Computed values

compound  space group  case  functional  result  expt.
monoclinic AlGaN2  Cm, no. 8  -2.4% equibiaxial strain in (100)  PBE  lattice constant a 11.70 Å; lattice constant b 3.098 Å; lattice constant c 5.359 Å; density 4.798 g/cm³; mean distance to the nearest neighbour 1.891 Å; shortest distance from N to its first shell of neighbours 1.870 Å  -
double perovskite strontium magnesium tungstate  I4/m, no. 87  -  r²SCAN  lattice constant a 5.578 Å; lattice constant c 7.976 Å; density 6.415 g/cm³; mean distance to the nearest neighbour 2.078 Å  a = 5.585, c = 7.946 Å (powder X-ray diffraction)
Cd4S2SeTe  Cm  +1.5% uniaxial strain along [010]  PBEsol  lattice constant a 15.74 Å; lattice constant b 4.359 Å; lattice constant c 7.349 Å; density 5.353 g/cm³; mean distance to the nearest neighbour 2.586 Å; shortest distance from Cd to its first shell of neighbours 2.539 Å  -
CSi7  Amm2  -  r²SCAN  lattice constant a 3.646 Å; lattice constant b 7.357 Å; lattice constant c 10.39 Å; density 2.486 g/cm³; mean distance to the nearest neighbour 2.143 Å; shortest distance from C to its first shell of neighbours 1.994 Å  -
orthorhombic MoWO6  Cmm2, no. 35  under uniaxial strain of +3% in the [001] direction  r²SCAN  lattice constant a 10.63 Å; lattice constant b 10.65 Å; lattice constant c 4.030 Å; density 5.472 g/cm³; mean distance to the nearest neighbour 1.773 Å; shortest distance from Mo to its first shell of neighbours 1.714 Å  -
NaNbO3  R3c  +2.4% biaxial strain in the (0001) plane  PBEsol  lattice constant a 5.615 Å; lattice constant c 13.50 Å; density 4.429 g/cm³; mean distance to the nearest neighbour 2.021 Å; shortest distance from Na to its first shell of neighbours 2.524 Å; longest distance from Na to its first shell of neighbours 2.569 Å  unstrained NaNbO3 (R3c): a = 5.486, c = 13.73 Å (84 K, diffraction); unstrained NaNbO3 (perovskite type): density 4.556 g/cm³ (X-ray cell volume)
tin selenide (SnSe)  -  sheet  PBEsol  lattice constant a 4.231 Å; lattice constant b 4.234 Å; mean distance to the nearest neighbour 2.692 Å; height between the outermost atoms 2.712 Å; shortest distance from Se to its first shell of neighbours 2.692 Å; longest distance from Se to its first shell of neighbours 3.019 Å  -
hexagonal Co3Cu9Y2As7  P-6, no. 174  -  PBE  lattice constant a 9.692 Å; lattice constant c 3.852 Å  -
monoclinic NiCo2RuSi8  C2/m, no. 12  -1% equibiaxial strain in (010)  PBE  lattice constant a 12.73 Å; lattice constant b 3.864 Å; lattice constant c 6.616 Å; density 5.202 g/cm³; mean distance to the nearest neighbour 2.316 Å; shortest distance from Ru to its first shell of neighbours 2.410 Å  -
epsilon-InSe  P-6m2  +2% biaxial strain in the (0001) plane  PBE+D3(BJ)  lattice constant a 4.105 Å; lattice constant c 16.28 Å; density 5.420 g/cm³; mean distance to the nearest neighbour 2.673 Å; shortest distance from In to its first shell of neighbours 2.673 Å; longest distance from In to its first shell of neighbours 2.788 Å  unstrained InSe (P-6m2): a = 4.005, c = 16.64 Å (X-ray diffraction); unstrained InSe (rhombohedral, R3m): density 5.53 g/cm³
w-boron nitride  P63mc, no. 186  under uniaxial strain of +3% in the [11-20] direction  PBEsol  lattice constant a 2.552 Å; lattice constant c 4.197 Å; density 3.425 g/cm³; mean distance to the nearest neighbour 1.558 Å; shortest distance from B to its first shell of neighbours 1.558 Å; longest distance from B to its first shell of neighbours 1.586 Å  unstrained BN (wurtzite, P63mc): a = 2.553, c = 4.228 Å (XRD), density 3.48 g/cm³ (300 K)
orthorhombic Gd3LaO4Cl4  Amm2, no. 38  -  PBE+U  lattice constant a 4.013 Å; lattice constant b 8.024 Å; lattice constant c 13.72 Å  -
cubic Ga12CoHo4  Im-3m, no. 229  -  PBE  lattice constant a 8.554 Å  -
SrCd2As2  P-3m1  +1% uniaxial strain along [1-100]  PBEsol  lattice constant a 4.472 Å; lattice constant c 7.321 Å; density 6.093 g/cm³; mean distance to the nearest neighbour 2.800 Å; shortest distance from Cd to its first shell of neighbours 2.713 Å; longest distance from Cd to its first shell of neighbours 2.811 Å  unstrained SrCd2As2 (P-3m1): a = 4.46, c = 7.42 Å
trigonal SnSiGe2  P3m1, no. 156  -  PBE  lattice constant a 4.176 Å; lattice constant c 20.54 Å; density 4.690 g/cm³; mean distance to the nearest neighbour 2.515 Å  -
orthorhombic TiHfC2  Pmmn, no. 59  +2.25% equibiaxial strain in (010)  PBE  lattice constant a 3.258 Å; lattice constant b 4.483 Å; lattice constant c 6.504 Å; density 8.752 g/cm³; mean distance to the nearest neighbour 2.240 Å; shortest distance from C to its first shell of neighbours 2.238 Å  -